Computed values

We ran PBE on Cs$_{2}$Li$_{2}$TeSe$_{3}$ (P3m1) (P = 0.5 GPa) and found that its lattice constant a is 5.282 Å, its density is 3.758 g/cm³ and its mean distance from the Cs site to its 6 nearest neighbours is 3.482 Å.
We ran PBEsol on NdLiOS (P4/nmm) and found that its lattice constant a is 3.866 Å, its lattice constant c is 8.541 Å, its density is 5.183 g/cm³ and its mean distance to the nearest neighbour is 2.347 Å.
We ran PBEsol on V$_{2}$O$_{5}$ (vanadia) (I4/mmm) (P = 7.5 GPa) and found that its lattice constant a is 4.903 Å, its lattice constant c is 8.417 Å, its density is 2.985 g/cm³, its mean distance to the nearest neighbour is 1.749 Å and its mean distance from the V site to its 5 nearest neighbours is 1.764 Å. Experiment gives V2O5 (rhombic, Pmmn) at ambient pressure a density of 3.357 g/cm³ (291 K).
We ran r²SCAN+D3(BJ) on ordered MoS$_{1.5}$Se$_{0.5}$ (P2$_{1}$/m) (biaxially strained by +1.2% in the (001) plane) and found that its lattice constant a is 5.608 Å, its lattice constant b is 3.240 Å, its lattice constant c is 12.49 Å, its density is 5.372 g/cm³, its mean distance to the nearest neighbour is 2.428 Å and its shortest distance from Se to its first shell of neighbours is 2.527 Å.
We ran PBEsol on Mg$_{2}$Ge$_{2}$N$_{3}$Cl$_{3}$ (R3) and found that its lattice constant a is 5.509 Å, its lattice constant c is 17.27 Å, its density is 3.756 g/cm³, its mean distance to the nearest neighbour is 2.105 Å, its shortest distance from Mg to its first shell of neighbours is 2.110 Å and its longest distance from Mg to its first shell of neighbours is 2.593 Å.
When ordered Sc$_{0.5}$Ga$_{0.5}$N (P3m1) (biaxially strained by +2% in the (11$\bar{2}$0) plane) is calculated with PBE, the lattice constant a is 3.429 Å, the lattice constant c is 5.419 Å, the density is 4.373 g/cm³, the mean distance to the nearest neighbour is 2.020 Å, the shortest distance from Sc to its first shell of neighbours is 2.067 Å and the longest distance from Sc to its first shell of neighbours is 2.175 Å.
When ordered Rb$_{0.5}$Li$_{0.5}$Au (P4/mmm) (P = 4 GPa) is calculated with PBEsol, the lattice constant a is 3.170 Å, the lattice constant c is 7.786 Å, the density is 10.32 g/cm³, the mean distance to the nearest neighbour is 2.785 Å, the shortest distance from Au to its first shell of neighbours is 2.657 Å and the longest distance from Au to its first shell of neighbours is 2.854 Å.
When Ce$_{2}$TaPO$_{8}$ (Cm) is calculated with PBE, the lattice constant a is 14.36 Å, the lattice constant b is 3.922 Å, the lattice constant c is 5.319 Å, the density is 6.891 g/cm³, the mean distance to the nearest neighbour is 1.903 Å and the β of the conventional cell is 93.90 °.
We ran PBEsol on CsAuBr2Cl (Cm) (at 0.5 GPa) and found that its lattice constant a is 10.60 Å, its lattice constant b is 10.67 Å, its lattice constant c is 7.620 Å, its density is 5.627 g/cm³, its mean distance to the nearest neighbour is 2.685 Å and its shortest distance from Cl to its first shell of neighbours is 2.336 Å.
We ran PBE+U on Mn2Ir2O7 (Fd-3m) and found that its lattice constant a is 10.03 Å.
We ran PBE on GeSi$_{2}$N$_{4}$ (Pm) and found that its lattice constant a is 7.785 Å, its lattice constant b is 2.985 Å, its lattice constant c is 7.815 Å, its density is 3.891 g/cm³, its mean distance to the nearest neighbour is 1.757 Å and its β of the conventional cell is 119.7 °.
We ran PBEsol on Sr2IrO2S2 (I4/mmm) and found that its lattice constant a is 4.051 Å, its lattice constant c is 14.64 Å, its density is 6.408 g/cm³ and its mean distance to the nearest neighbour is 2.341 Å.
We ran PBEsol on NiCdO4 (Imma) (at 9 GPa) and found that its lattice constant a is 5.120 Å, its lattice constant b is 5.824 Å, its lattice constant c is 9.625 Å, its density is 5.442 g/cm³, its mean distance to the nearest neighbour is 1.733 Å and its shortest distance from Ni to its first shell of neighbours is 1.827 Å.
When RhCo (R$\bar{3}$m) is calculated with PBEsol, the lattice constant a is 2.604 Å, the lattice constant c is 12.48 Å, the density is 11.00 g/cm³, the mean distance to the nearest neighbour is 2.567 Å, the shortest distance from Co to its first shell of neighbours is 2.567 Å and the longest distance from Co to its first shell of neighbours is 2.604 Å.
When chalcopyrite LiGaTe2 (I-42d) is calculated with r2SCAN, the lattice constant a is 6.366 Å, the lattice constant c is 11.85 Å, the density is 4.590 g/cm³ and the mean distance to the nearest neighbour is 2.664 Å. Experimentally, it has a = 6.338, c = 11.701 Å (chalcopyrite, 300 K, powder XRD).
We ran PBEsol on Mg$_{2}$Cd$_{2}$SeTe$_{3}$ (Fmm2) (biaxially strained by +0.8% in the (001) plane) and found that its lattice constant a is 9.066 Å, its lattice constant b is 9.093 Å, its lattice constant c is 12.48 Å, its density is 4.748 g/cm³, its mean distance to the nearest neighbour is 2.683 Å and its shortest distance from Te to its first shell of neighbours is 2.781 Å.
When NaMnTi$_{2}$F$_{11}$ (C2/m) is calculated with PBE+U, the lattice constant a is 9.020 Å, the lattice constant b is 6.713 Å, the lattice constant c is 7.520 Å and the β of the conventional cell is 115.6 °.
When PbSrTi$_{2}$O$_{6}$ (P4mm) is calculated with PBE, the lattice constant a is 3.928 Å, the density is 6.398 g/cm³ and the mean distance to the nearest neighbour is 2.048 Å.
When Mn$_{2}$AsP$_{2}$ (P6$_{3}$/mmc) is calculated with rev-vdW-DF2, the lattice constant a is 2.976 Å, the lattice constant c is 16.84 Å, the density is 6.347 g/cm³, the mean distance to the nearest neighbour is 2.299 Å, the shortest distance from As to its first shell of neighbours is 2.457 Å and the longest distance from As to its first shell of neighbours is 2.457 Å.
We ran PBE+D3(BJ) on LuAgH$_{2}$F$_{2}$ (R3m) and found that its lattice constant a is 3.536 Å, its lattice constant c is 23.36 Å, its density is 6.358 g/cm³ and its mean distance to the nearest neighbour is 2.049 Å.
We ran PBEsol on Y2CuO4 (I4/mmm) (at 6 GPa) and found that its lattice constant a is 3.791 Å, its lattice constant c is 11.36 Å, its density is 6.212 g/cm³, its mean distance to the nearest neighbour is 2.073 Å, its shortest distance from Cu to its first shell of neighbours is 1.895 Å and its longest distance from Cu to its first shell of neighbours is 1.895 Å. In experiments on Y2CuO4 (I4/mmm) at ambient pressure, a = 3.86, c = 11.72 Å (powder, X-ray diffraction).
When Pb$_{2}$ScTaO$_{6}$ (lead scandium tantalum oxide) (P4/mmm) (P = 8 GPa) is calculated with r2SCAN, the lattice constant a is 4.004 Å, the lattice constant c is 8.070 Å, the density is 9.452 g/cm³, the mean distance to the nearest neighbour is 2.120 Å, the shortest distance from Pb to its first shell of neighbours is 2.678 Å and the longest distance from Pb to its first shell of neighbours is 3.016 Å.
When vacancy-ordered double perovskite rubidium hexabromostannate(IV) (Fm$\bar{3}$m) (P = 3 GPa) is calculated with PBEsol, the lattice constant a is 10.14 Å, the density is 4.897 g/cm³, the mean distance to the nearest neighbour is 2.807 Å, the shortest distance from Sn to its first shell of neighbours is 2.585 Å, the longest distance from Sn to its first shell of neighbours is 2.585 Å and the change in volume is -13.00 %. As measured, Rb2SnBr6 (Fm-3m) at ambient pressure has a = 10.64 Å.
We ran PBE+U on Ni$_{6}$SnO$_{8}$ (Cc) and found that its lattice constant a is 7.374 Å, its lattice constant b is 12.77 Å, its lattice constant c is 11.75 Å and its β of the conventional cell is 90.10 °.